Simulation summary

Within GGA-PBE, Si3GeTa2 (F222) is found to have an atomic volume of 16.5 Å3/atom.
Within LDA, Ta₂NbN₃ (R32) (biaxial ε_∥ = +0.8%, (101̄0) plane) is found to have an atomic volume of 10.6 Å3/atom.
MgPbO₃ (R3c) (at 5 gigapascals) was studied in r²SCAN, where its atomic volume equals 11.6 Å3/atom.
Within GGA-PBE, TlSe (F4̄3m) is found to have an atomic volume of 38.4 Å3/atom. Measurements on TlSe (I4/mcm) find a volume of 28.02 Å³/atom (diffraction).